{"formula": "cubic Be₂Si (beryllium silicide)", "sg": "Fm3̄m, no. 225", "xc": "DFT (PBE)", "calculated E_g [eV]": 0.00}
{"formula": "orthorhombic Cd₅Se₄Te", "sg": "Imm2, no. 44", "xc": "PBEsol+D3(BJ)", "calculated E_g [eV]": 0.29, "lab value": "CdSe0.8Te0.2 (alloy, P63mc): band gap 1.56 eV (film, optical absorption)"}